First-principles data

* RhNaSe2 (#166), neutral Rh-on-Na antisite, 28-atom simulation cell: r²SCAN50 calculated largest eigenvalue gap in the neighborhood of the Fermi level 3.682 eV, calculated energy separation between the highest filled and lowest empty states 3.682 eV, net μ_spin per cell 2 Bohr magnetons, highest spin magnetic moment among all atomic sites 1.711 Bohr magnetons
* PbBaF6 (#166), neutral F vacancy, 24-atom simulation cell: PBEsol+D3 calculated largest eigenvalue gap in the neighborhood of the Fermi level 2.918 eV, calculated energy separation between the highest filled and lowest empty states 0.232 eV
* stannite Cu2HgGeS4 (I-42m): PBE0+SOC calculated largest eigenvalue gap in the neighborhood of the Fermi level 1.865 eV, calculated energy separation between the highest filled and lowest empty states 1.865 eV [measured: Cu2HgGeS4 (high-temperature orthorhombic, Pmn21): band gap 1.6 eV]
* Cd5ZnS5Te (P3m1), neutral Zn interstitial, 36-atom cell: DFT-HSE06 calculated largest eigenvalue gap in the neighborhood of the Fermi level 0.696 eV, calculated energy separation between the highest filled and lowest empty states 0.696 eV
* Hg6CdBeSe8 (#111), neutral Se vacancy (next to 1 Be), 32-atom simulation cell: evGW@r²SCAN calculated largest eigenvalue gap in the neighborhood of the Fermi level 1.039 eV, calculated energy separation between the highest filled and lowest empty states 1.039 eV
* tetragonal YNbO4 (I41/a), Mn substituting for Nb, 1 in 10: DFT-HSE06 calculated largest eigenvalue gap in the neighborhood of the Fermi level 3.706 eV, calculated energy separation between the highest filled and lowest empty states 3.706 eV, net μ_spin per cell 2 Bohr magnetons, highest spin magnetic moment among all atomic sites 1.698 Bohr magnetons [measured: undoped YNbO4 (monoclinic fergusonite, C2/c): band gap 4.56 eV (powder, 300 K, diffuse reflectance)]
* YAlO3 (Pnma): DD-RSH-CAM calculated largest eigenvalue gap in the neighborhood of the Fermi level 9.105 eV, calculated energy separation between the highest filled and lowest empty states 9.105 eV
* Cd5B3O9F (#8), neutral B vacancy (site 2 of 2), 36-atom simulation cell: DFT-HSE06 (remark: doubtful) calculated largest eigenvalue gap in the neighborhood of the Fermi level 2.310 eV
* YSeF (#129), neutral F vacancy, 24-atom simulation cell: MS-B86bl calculated largest eigenvalue gap in the neighborhood of the Fermi level 0.539 eV, calculated energy separation between the highest filled and lowest empty states 0.098 eV
* stannite ZnCu2GeSe4 (#121), Fe atom occupying a Zn lattice site, 1 out of 4: DFT-HSE06 calculated largest eigenvalue gap in the neighborhood of the Fermi level 0.884 eV, calculated energy separation between the highest filled and lowest empty states 0.884 eV, net μ_spin per cell 4 Bohr magnetons, highest spin magnetic moment among all atomic sites 3.500 Bohr magnetons [measured: undoped ZnCu2GeSe4 (I-4): band gap 1.38 eV (powder, diffuse reflectance)]
* Ge2TeS2 (#9), neutral S vacancy (2-fold site), 30-atom simulation cell: DFT-HSE06 calculated largest eigenvalue gap in the neighborhood of the Fermi level 1.845 eV, calculated energy separation between the highest filled and lowest empty states 1.845 eV
* Zr2HfCa3N6 (#12): r²SCAN+D3(BJ)-ATM calculated largest eigenvalue gap in the neighborhood of the Fermi level 0.822 eV, calculated energy separation between the highest filled and lowest empty states 0.822 eV
* CaF2 (#225), Ni atom occupying a Ca lattice site, 1 out of 8: DFT-PBEsol (remark: doubtful: the run may have ended in a false, metastable or unconverged electronic or spin state) calculated largest eigenvalue gap in the neighborhood of the Fermi level 3.679 eV, calculated energy separation between the highest filled and lowest empty states 0.000 eV [measured: undoped CaF2 (Fm-3m): band gap 12.0 eV]
* ZrS3 (#11), Li atom occupying a S lattice site (site 1 of 3), 1 out of 24: optB88-vdW calculated largest eigenvalue gap in the neighborhood of the Fermi level 0.880 eV, calculated energy separation between the highest filled and lowest empty states 0.000 eV [measured: undoped ZrS3 (monoclinic, P21/m): optical gap 2.17 eV (single crystal, optical transmission)]
* Hg2CdSTe2 (#5), neutral Cd vacancy, 24-atom simulation cell: vdW-DF2 calculated largest eigenvalue gap in the neighborhood of the Fermi level 1.045 eV, calculated energy separation between the highest filled and lowest empty states 0.000 eV
* WGaInO6 (#113), neutral Ga-on-W antisite, 36-atom simulation cell: DFT-HSE06 calculated largest eigenvalue gap in the neighborhood of the Fermi level 1.346 eV, calculated energy separation between the highest filled and lowest empty states 0.000 eV, net μ_spin per cell 3 Bohr magnetons, highest spin magnetic moment among all atomic sites 0.742 Bohr magnetons
* Rb2AsP2 (#69), neutral As-on-P antisite, 50-atom simulation cell: DFT-HSE06 calculated largest eigenvalue gap in the neighborhood of the Fermi level 1.267 eV, calculated energy separation between the highest filled and lowest empty states 1.267 eV
* PdGeS2Se (C2/m), Br substituting for S (2-fold site), 1 in 12: DFT-HSE06 calculated largest eigenvalue gap in the neighborhood of the Fermi level 1.976 eV, calculated energy separation between the highest filled and lowest empty states 0.000 eV
* Al2Ga4AsSb5 (#156): DFT-HSE06 calculated largest eigenvalue gap in the neighborhood of the Fermi level 0.246 eV, calculated energy separation between the highest filled and lowest empty states 0.246 eV
* ZrHf3S6Se2 (#156): DD-PBE0 calculated largest eigenvalue gap in the neighborhood of the Fermi level 1.138 eV, calculated energy separation between the highest filled and lowest empty states 1.138 eV
* Cd4STe3 (#115): DFT-HSE06 calculated largest eigenvalue gap in the neighborhood of the Fermi level 1.421 eV, calculated energy separation between the highest filled and lowest empty states 1.421 eV
* SnS2 (#227), Ge atom occupying a Sn lattice site, 1 out of 16: DFT (LDA) calculated largest eigenvalue gap in the neighborhood of the Fermi level 0.996 eV, calculated energy separation between the highest filled and lowest empty states 0.996 eV [measured: undoped SnS2 (hexagonal, P-3m1): band gap 2.3 eV]
* Y5Ru2O12 (C2/m), Fe substituting for Ru, 1 in 4: HISS calculated largest eigenvalue gap in the neighborhood of the Fermi level 2.257 eV, calculated energy separation between the highest filled and lowest empty states 2.257 eV, net μ_spin per cell 12 Bohr magnetons, highest spin magnetic moment among all atomic sites 3.463 Bohr magnetons
* Hf3Si3N8 (C2): HSE06@PBE calculated largest eigenvalue gap in the neighborhood of the Fermi level 3.066 eV, calculated energy separation between the highest filled and lowest empty states 3.066 eV
* ilmenite NbLiO3, Fe atom occupying a Li lattice site, 1 out of 8: DD-RSH-CAM (remark: doubtful: the run may have ended in a false, metastable or unconverged electronic or spin state) calculated largest eigenvalue gap in the neighborhood of the Fermi level 3.281 eV, calculated energy separation between the highest filled and lowest empty states 0.000 eV [measured: undoped NbLiO3 (trigonal, R3c): band gap 4.0 eV]
* Cu3N (#221): r²SCAN0 calculated largest eigenvalue gap in the neighborhood of the Fermi level 1.707 eV, calculated energy separation between the highest filled and lowest empty states 1.707 eV [measured: band gap 1.75 eV]
* NaBH3 (#2): DFT-r2SCAN calculated largest eigenvalue gap in the neighborhood of the Fermi level 5.214 eV, calculated energy separation between the highest filled and lowest empty states 5.214 eV
* hexagonal GaS: DFT-r2SCAN calculated largest eigenvalue gap in the neighborhood of the Fermi level 1.947 eV, calculated energy separation between the highest filled and lowest empty states 1.947 eV [measured: band gap 2.59 eV (beta polytype, hexagonal, 77 K)]
* Ta4Ba5O15 (#164), Hf atom occupying a Ta lattice site (3-fold site), 1 out of 4: DD-r²SCANH calculated largest eigenvalue gap in the neighborhood of the Fermi level 3.727 eV, calculated energy separation between the highest filled and lowest empty states 0.000 eV, net μ_spin per cell 1 Bohr magnetons, highest spin magnetic moment among all atomic sites 0.324 Bohr magnetons [measured: undoped Ta4Ba5O15 (P-3m1): band gap 3.98 eV (powder, UV-vis diffuse reflectance)]
* wurtzite BP (P63mc): CAM-B3LYP+SOC calculated largest eigenvalue gap in the neighborhood of the Fermi level 4.620 eV, calculated energy separation between the highest filled and lowest empty states 4.620 eV [measured: BP (adamantine, F-43m): band gap 2.0 eV (300 K)]
* SnGe2Si5 (P-42m), Bi substituting for Sn, 1 in 4: DFT-HSE06 calculated largest eigenvalue gap in the neighborhood of the Fermi level 0.387 eV, calculated energy separation between the highest filled and lowest empty states 0.000 eV
* SrCaSn2O6 (Pmn21), Sb substituting for Ca, 1 in 4: DFT-r2SCAN calculated largest eigenvalue gap in the neighborhood of the Fermi level 2.062 eV, calculated energy separation between the highest filled and lowest empty states 0.000 eV